1. Nb-Ru-Fe compound NbRu2Fe (space group P4/mmm, No. 123), (110) surface, film thickness 4.4 Å: LDA work function Φ 4.85 eV
2. GeTe, neutral germanium on the tellurium site in a sheet, 36 atoms/cell: GGA-PBEsol work function Φ 4.54 eV
3. Mo-Rh-Zn compound MoRh3Zn2 (space group P4/mmm, No. 123), (110) surface, film thickness 4.0 Å: r2SCAN+rVV10 work function Φ 4.79 eV
4. Ni-Cu-Al compound Ni6Cu5Al (space group Immm, No. 71), (001) surface, film thickness 16.0 Å: r2SCAN+rVV10 work function Φ 4.89 eV
5. Zr-Sn compound Zr2Sn (space group I4/mmm, No. 139), (100) surface, film thickness 9.3 Å: GAM work function Φ 3.65 eV
6. Y-Rh-In compound YRhIn (space group P-62m, No. 189), (10-10) surface, film thickness 6.4 Å: LDA work function Φ 3.06 eV
7. Sc-Bi compound Sc5Bi (space group Cmmm, No. 65), (010) surface, film thickness 13.9 Å: r2SCAN+SOC work function Φ 3.62 eV
8. UIr2Si2 (uranium iridium silicide) (space group P4/nmm, No. 129), (100) surface, film thickness 8.1 Å: PBEsol+SOC (remark: not the ground state) work function Φ 4.48 eV
9. Hf-Pt-Pd compound HfPtPd2 (space group Cmcm, No. 63), (001) surface, film thickness 4.6 Å: HSE12s (remark: doubtful) work function Φ 4.91 eV
10. Cr-Mn-Al compound CrMnAl2 (space group P4mm, No. 99), (110) surface, film thickness 10.2 Å: HSEsol work function Φ 4.71 eV
11. rocksalt TaC(001) slab, film thickness 11.1 Å: r2SCAN+rVV10 work function Φ 3.66 eV [measured: work function = 4.3 eV ((001) face, experiment quoted from Aizawa)]
12. Mn-Fe-Co compound Mn3Fe2Co2 (space group R-3m, No. 166), (11-20) surface, film thickness 4.8 Å: GGA-PBEsol (remark: doubtful) work function Φ 4.60 eV